First-principles data

Ti4RuCu3 (space group P4mm) was studied in LAK (remark: doubtful: it includes the strain energy of another functional's geometry), where its ΔH_f equals -0.1 eV/atom.
alpha-IrV (space group No. 65) was studied in TASK, where its near-Fermi-level density of states (DOS, window half-width ≈ 0.2 eV) equals 0.495 states/eV per atom and its mean Fermi velocity ⟨v_F⟩ equals 3.250 10⁵ m/s.
KCs2OBr (space group No. 123) was studied in vdW-DF3-opt1, where its mean atomic volume equals 33 Å3/atom.
Within DFT (PBEsol), K2PbHfTe4 (space group P2/m) is found to have a mean atomic volume of 34 Å3/atom.
Within DFT (r2SCAN), ZrMo2N (space group No. 65) is found to have a theoretical density of 8.377 g/cc, an average nearest-neighbour interatomic distance of 2.149 angstrom, a unit-cell parameter a of 4.547 angstrom, a cell parameter along the b axis of 8.315 angstrom, a unit cell dimension c of 3.116 angstrom and a mean distance d_avg of the 2 nearest atoms from the Mo site of 2.108 angstrom.
Within hybrid DFT (HSE06), wurtzite ZnS (+2.25% shear strain between [0001] and [11-20]) is found to have a calculated energy band gap of 3.3 eV. When unstrained ZnS (2H, P63mc) is measured, the band gap is 3.91 eV (2 K, gap at Gamma).
Within HSE12s, AuLiZn6Pt4 (space group No. 139) is found to have a mean atomic volume of 15 Å3/atom.
CaF2-type Al2Pt was studied in r²SCAN-L (remark: doubtful), where its near-Fermi-level density of states (DOS, window half-width ≈ 0.4 eV) equals 0.352 states/eV per atom.
ordered Cd0.6Zn0.4Se0.4Te0.6 (space group No. 160) (-0.75% biaxial strain in the (0001) plane) was studied in hybrid DFT (HSE06), where its calculated energy band gap equals 1.2 eV.
Sn2InPtBa (space group No. 44) was studied in MACE-MPA-0 (machine-learned potential) (remark: without LO-TO splitting), where its highest optical phonon frequency at Γ equals 161 cm-1.
Within DFT (PBEsol), KNaSe (space group No. 129) is found to have a mean atomic volume of 30 Å3/atom. When KNaSe (Pnma) is measured, the volume is 28.00 Å³/atom (diffraction).
Within PET-OMAD-S (machine-learned potential), BiIn3Te2 (space group No. 12) is found to have a max. Γ phonon freq. (computed cell) of 117.7 cm-1.
SnCaAg2Cl6 (space group No. 146) (on the lattice of Ag2PbSnCl6) was studied in AK13, where its average electronic part of the relative permittivity equals 3.066, its mean long-wavelength refractive index equals 1.751 and its Δn (n_e − n_o) equals -0.058.
Within DFT (r2SCAN), Zn2Hg3MgS2Se4 (space group No. 1) is found to have a ΔH_f of -0.7 eV/atom.
HgMn3Te4 (space group No. 1) (-3% uniaxial strain along [010]) was studied in HSE12s, where its calculated energy band gap equals 1.9 eV.
Within DFT (r2SCAN), L12 Ni3Mn (-0.8% biaxial strain in the (001) plane) is found to have a mean atomic volume of 11 Å3/atom. Experiment gives unstrained Ni3Mn (Pm-3m) a volume of 11.60 Å³/atom (diffraction).
AlMn (space group No. 221) (+1.6% biaxial strain in the (110) plane) was studied in hybrid DFT (HSE06), where its softest optical mode frequency at q = 0 (negative if unstable) equals 259.7 cm-1.
Within DFT (PBEsol), PdAu2 (space group No. 139) is found to have a ΔH_f of -0.1 eV/atom.
Within DFT (PBEsol), In4Mo (space group No. 229) is found to have a mean atomic volume of 25 Å3/atom.
Within DFT (PBEsol), Cd5MgSe6 (space group No. 146) (remark: doubtful) is found to have an average electronic part of the relative permittivity of 7.004 and a mean long-wavelength refractive index of 2.647.
Within DFT (r2SCAN), Ir9TiHf2 (space group No. 164) is found to have a ΔH_f of -0.8 eV/atom.
Within DFT (PBEsol), L12-ordered Pt3Co (+3% biaxial strain in the (001) plane) is found to have a softest optical mode frequency at q = 0 (negative if unstable) of 94.80 cm-1.
Within DFT (r2SCAN), Ga6Ir2CeLa (space group No. 38) (+2% biaxial strain in the (001) plane, other dimensions held) is found to have a near-Fermi-level density of states (DOS, window half-width ≈ 0.2 eV) of 0.964 states/eV per atom, an E_strain of 9.243 meV per atom and an avg. in-plane stress (+ = tension) of 3.524 GPa.
Within PET-OMat-S (machine-learned potential), InWHf2 (space group No. 123) is found to have a shear modulus (VRH average) of 55.79 GPa, a polycrystalline Young's modulus (Hill) of 145.0 GPa, a C11 of 195.8 GPa, a C12 of 95.12 GPa, a C13 of 100.5 GPa and a C33 of 128.8 GPa.
Within DFT (PBEsol), ordered In0.5Ga0.5Sb0.75As0.25 (space group No. 156) (+3% biaxial strain in the (0001) plane) is found to have a softest optical mode frequency at q = 0 (negative if unstable) of 29.66 cm-1.
Within MACE-MPA-0 (machine-learned potential), Zn3Co6Si2Ge (space group No. 65) is found to have a compression modulus of 184 GPa.
V2Pd (space group Fmmm) was studied in hybrid DFT (HSE06), where its mean atomic volume equals 14 Å3/atom.
Within DFT (PBEsol), InLiTe2 (space group No. 156) is found to have a softest optical mode frequency at q = 0 (negative if unstable) of 44.23 cm-1.
Fe3Si4 (space group No. 139) was studied in DFT (PBEsol), where its mean atomic volume equals 11 Å3/atom.
SnCu4 (space group No. 87) (+1.6% biaxial strain in the (001) plane) was studied in DFT (PBEsol) (remark: doubtful), where its E_strain equals 1.743 meV per atom.
Within DFT (PBEsol), Sn2ZrS3Se3 (space group No. 156) (+1% biaxial strain in the (0001) plane) is found to have a calculated direct gap E_g,dir of 0.906 eV.
Ba2CN2BrI (space group No. 8) (at 3 GPa) was studied in PBE0, where its calculated direct gap E_g,dir equals 5.799 eV.